Calculated properties

r2SCAN+rVV10 predicts that CaZn2Sb2(0001) (P-3m1, no. 164) has an E_surf of 0.48 J m⁻². r2SCAN+rVV10 predicts that dehydroxylated pyrophyllite (Al2Si4O11) (P-1, no. 2) has an exfoliation energy (E_exf) of 15.0 meV/Å^2 and an exfoliation energy E_exf (dispersion term omitted) of 3.8 meV/Å^2. DFT-r2SCAN gives NbMoNi6(0 2 1) (Pmm2, no. 25) (spin polarization neglected) an E_surf of 2.58 J m⁻². DFT-HSE06 predicts that CuNbS2 (P63/mmc) has a theoretical E_gap of 0.50 eV. B3LYP gives Cu8Al7NbO16 (R-3m, no. 166) a theoretical E_gap of 1.67 eV. DFT-r2SCAN predicts that Sc2CH2 (P-3m1, no. 164) has a theoretical E_gap of 0.00 eV. r2SCAN (on a learned potential's structures, which DFT didn't relax again where its forces were small, with any size correction from that potential's own relaxations) predicts that BaRuO4 (P21/c, no. 14) has a migration energy Em of Cu_i along the easiest route of 0.647 eV. DFT-r2SCAN gives Sr2CdSbP (Cmc21) a V/N of 30.5 Å³/atom. the study of doping limits (r2SCAN+rVV10, against HSE06's band edges) gives ordered ZnTe0.2Se0.8 (I-4m2, no. 119) an n-type doping limit below the conduction band minimum of 0.05 eV and a p-type doping limit relative to the valence band maximum of -0.46 eV. DFT (LDA) gives Ta2Ge (Pnma, no. 62) a V/N of 16.2 Å³/atom. the study of doping limits (r2SCAN, against HSE06's band edges) gives ZnInGaO4 (P21/m) a p-type doping limit relative to the valence band maximum of 1.75 eV and an n-type doping limit below the conduction band minimum of -0.40 eV. DFT-r2SCAN gives TbNiGa4 (Cmcm, no. 63) a bulk elastic modulus of 99 GPa. the study of adsorption in HSE06+D4 (starting from r2SCAN's structures) predicts that the (001) surface of Ti3Ta2C4 (C2/m) has an E_ads of CO (HSE06+D4) of -2.10 eV. DFT-r2SCAN predicts that GdAu2 (I4/mmm) has a V/N of 21.4 Å³/atom. DFT-r2SCAN gives the (11-20) surface of Zr5CdBi3 (P63/mcm) a WF of 3.67 eV. an estimate of Ce³⁺'s light (PBEsol ΔSCF and a learned potential's force constants) gives fluorite-type SrF2 an estimated Stokes shift for trivalent cerium of 0.09 eV and a predicted full width at half maximum of each of the two Ce³⁺ emission sub-bands at 300 K of 123 meV. DFT-r2SCAN predicts that Sm2GaGe (P21/m) has a V/N of 24.6 Å³/atom. DFT-r2SCAN gives Sb4SiSe8 (F-43m) an electronic contribution to the dielectric constant from r2SCAN of 11.26. RPBE predicts that Sr8Mn3N8(0 1 0) (C2/m, no. 12) has an E_ads of OH (RPBE) of -2.31 eV, an E_ads of OOH (RPBE) of 1.02 eV and an E_ads(OH) − E_ads(OOH) (RPBE) of -3.337 eV. r2SCAN, with the LDA for the positron predicts that TiFe (Pm-3m, no. 221) (vacancy: Fe) has a positron bulk lifetime τb of 107 ps and a probability of finding the positron within 2 Å of the vacant iron site of 80 %. DFT-r2SCAN predicts that Sc2Ge2O7(1 0 0) (P-1, no. 2) (remark: with the H2O split) has a H2O adsorption energy (ΔE_ads) at a cationic metal or metalloid center of -1.64 eV and an E_ads(H2O) − E_ads(NH3) on a metal or metalloid ion of -0.44 eV. DFT-r2SCAN predicts that V2Si (Pnma, no. 62) has a bulk elastic modulus of 140 GPa. DFT-r2SCAN gives a neutral vacant Fe site (Va_{Fe}) in Fe2Pt (I41/amd, no. 141) (in the iron-rich limit) a formation energy E_f of 1.30 eV. the study of adsorption in HSE06 (starting from r2SCAN's structures) predicts that ZrS(0 0 1) (P4/nmm, no. 129) has a hydrogen adsorption energy calculated with the HSE06 hybrid functional of 0.18 eV. a search for hops corrected in HSE06 (with a learned potential, which alone relaxed some or all structures) gives Ca2CrNbO6 (P21/c, no. 14) a lowest barrier to long-range interstitial Cu migration with the HSE06 hybrid functional of 0.628 eV. DFT-r2SCAN gives a neutral vacant O site (Va_{O}) in BaLaMgRuO6 (R3, no. 146) a total magnetic moment difference (cell with one vacancy minus perfect cell) of 1.65 μB. DFT-r2SCAN gives NiRh3 (Pm-3m, no. 221) (spin polarization neglected) a density of 11.71 g/cm³, an energy of cohesion of 5.16 eV per atom and a D(EF) of 2.394 per eV per atom. r2SCAN+rVV10 gives Cu7Ti10S20 (Cm, no. 8) a density of 4.08 g/cm³, an energy relative to the most stable decomposition products of 52 meV atom⁻¹, an energy of cohesion of 5.02 eV per atom and a D(EF) of 0.45 per eV per atom. In the lab, Cu0.70TiS2 (alloy, AgCrSe2 (h.t.) type, R-3m) shows a density of 4.04 g/cm³. r2SCAN+rVV10 predicts that BiGaSe (Pnma) has a G of 22 GPa and a Young's modulus E of 54 GPa. r2SCAN+rVV10 predicts that Gd2AgSi3 (Imm2, no. 44) has a bulk elastic modulus of 100 GPa. DFT-HSE06 gives CsCuS4 (P212121) a theoretical E_gap of 2.85 eV. optB88-vdW gives Ta2Cr3Si (P63/mmc, no. 194) a theoretical E_gap of 0.00 eV.